Calculated properties

Task: estimate the GGA-PBEsol result for CGe11Si2 (R3m, #160).
Answer: cell volume per atom 20.8 Å3/atom

Q: What does r2SCAN meta-GGA give for Ta8W (I4/mmm, #139)?
A: The cell volume per atom is 17.8 Å3/atom.

Task: estimate the MACE-MPA-0 (machine-learned potential) result for BaPd2O4 (P2_1/m, #11).
Answer: cell volume per atom 14.9 Å3/atom

Q: What does GGA-PBEsol give for Zr7C3N4 (R-3m, #166) (uniaxial [11-20] strain of -1.5%)?
A: The cell volume per atom is 12.1 Å3/atom.

Q: What does PET-OMat-S (machine-learned potential) give for NiZnC6N6 (Fm-3m, #225)?
A: The cell volume per atom is 20.1 Å3/atom.

Q: What does HSE06 hybrid DFT give for chalcopyrite ZnSnP2 (biaxially strained by -1% in the (001) plane)?
A: The cell volume per atom is 22.5 Å3/atom.

Q: What does r2SCAN meta-GGA give for YAuOS (Cmme) (-1% biaxial strain in the (001) plane)?
A: The cell volume per atom is 17.5 Å3/atom.

Q: What does r2SCAN meta-GGA give for Sc4In3N7 (I4/mmm, #139) (I4/mmm ordering, 19% unlike pairs)?
A: The cell volume per atom is 12.0 Å3/atom.

Task: estimate the GGA-PBEsol result for CoFe2Se4 (C2/m).
Answer: cell volume per atom 15.3 Å3/atom

Q: What does GGA-PBEsol give for Co2MnGa (P4/mmm, #123) (initial space group P4/mmm, form 1)?
A: The cell volume per atom is 11.3 Å3/atom.

Q: What does rev-vdW-DF2 give for InGaS3 (Cmc21) (-1.2% biaxial strain in the (010) plane)?
A: The cell volume per atom is 22.2 Å3/atom.

Task: estimate the r2SCAN meta-GGA result for TaMnNi5Rh (Pmmm, #47) (uniaxial [010] strain of +0.8%).
Answer: cell volume per atom 12.2 Å3/atom

Q: What does DFT-LDA give for Fe2Rh4InGa (P4/mmm, #123)?
A: The cell volume per atom is 13.5 Å3/atom.

Q: What does EAM (force field) give for FePtCuNi2 (Cm) (R3m order with 20% unlike pairs)?
A: The cell volume per atom is 11.9 Å3/atom.

Task: estimate the r2SCAN meta-GGA result for B2Al10AsP7Sb4 (Cm).
Answer: cell volume per atom 22.3 Å3/atom

Q: What does HSE06 hybrid DFT give for PdAu4Ag3 (I4/mmm, #139) (biaxially strained by +1.2% in the (001) plane)?
A: The cell volume per atom is 17.3 Å3/atom.

Q: What does MACE-MPA-0 (machine-learned potential) give for Ba2ZnAl (Imm2) (-1.5% biaxial strain in the (100) plane)?
A: The cell volume per atom is 32.5 Å3/atom.

Task: estimate the r2SCAN meta-GGA result for Ba7Sb3N2 (I4/mmm, #139).
Answer: cell volume per atom 35.4 Å3/atom

Task: estimate the HSE06+D3(BJ) result for C12H12S4 (P21/c).
Answer: cell volume per atom 10.1 Å3/atom
In the lab, it shows a volume of 10.66 Å³/atom (296 K, diffraction).

Q: What does r2SCAN meta-GGA give for FrCrS2 (R-3m, #166) (parallel spins)?
A: The cell volume per atom is 24.0 Å3/atom.

Q: What does BEEF-vdW give for SiSe (Fm-3m)?
A: The cell volume per atom is 20.8 Å3/atom.

Task: estimate the GGA-PBEsol result for Hf3ScBi2As2 (P3m1).
Answer: cell volume per atom 22.1 Å3/atom

Task: estimate the PET-MAD-S 1.6 (machine-learned potential) result for Hg2ZnSb2 (P3m1, #156).
Answer: cell volume per atom 26.3 Å3/atom

Q: What does DFT-LDA give for RuIr2Co (Pmmm) (spins parallel) (remark: doubtful)?
A: The cell volume per atom is 12.7 Å3/atom.